formula  symmetry  functional  B0 [GPa]  measured
rhombohedral ZnSnBr6  R-3  PET-OMat-S (machine-learned potential)  21  -
Pd  Fm-3m  PBE  169  bulk modulus 193 GPa (compressibility)
trigonal Nb5TiN6  P-3m1  SevenNet-l3i5 (machine-learned potential)  280  -
HgZn2SeTe2  P3m1  PBEsol  49  -
rhombohedral ordered MgSe0.2Te0.8  R3m  MACE-MPA-0 (machine-learned potential)  39  -
alpha-SnTe  -  PBEsol  49  SnTe (cubic, Fm-3m): bulk modulus 45.7 GPa (single crystal, 80 K, from single-crystal elastic constants)
layered LiCoO2  R-3m  revPBE  141  bulk modulus 149 GPa (powder, high-pressure X-ray diffraction)
SnGeSeTe  R3m  PBE  32  -